{"compound": "DyGe4Mn6Si2", "space_group": "P6/mmm, hexagonal", "method": "DFT-PBE", "heat of formation [eV atom⁻¹]": -0.4}
{"compound": "CdPbS2", "space_group": "P3m1, trigonal", "method": "r²SCAN+rVV10", "atomic volume [Å3/atom]": 29}
{"compound": "rock salt CdS", "space_group": "Fm-3m, cubic", "method": "MACE-MPA-0+D3(BJ) (machine-learned potential)", "atomic volume [Å3/atom]": 20, "measured": "CdS (F-43m): volume 24.81 Å³/atom (diffraction)"}
{"compound": "PtS2Se2Sn", "space_group": "Pm, monoclinic", "method": "GW (G₀W₀@PBE)", "computed band gap Eg [eV]": 0.8}
{"compound": "Cu2GaO4Sc", "space_group": "P-3m1, trigonal", "method": "DFT-PBEsol", "computed band gap Eg [eV]": 1.0}
{"compound": "AgF11FeZr2", "space_group": "C2/m, monoclinic", "method": "PBE+U", "heat of formation [eV atom⁻¹]": -3.4}
{"compound": "BiFeO3", "space_group": "R3c, rhombohedral", "system": "FM ordering", "method": "AM05", "near-Fermi-level density of states (DOS, window half-width ≈ 0.2 eV) [states/eV per atom]": 0.608, "spin polarization P close to the Fermi level [%]": -62.58, "largest atomic spin magnetic moment [Bohr magnetons]": 2.836, "measured": "BiFeO3 (R3c): ordered moment 3.75 μB (for Fe)"}
{"compound": "altaite (PbTe)", "system": "under uniaxial strain of -1% in the [001] direction", "method": "revPBE", "computed direct band gap [eV]": 0.858, "measured": "unstrained PbTe (rocksalt, Fm-3m): smallest direct gap 0.32 eV (300 K, direct)"}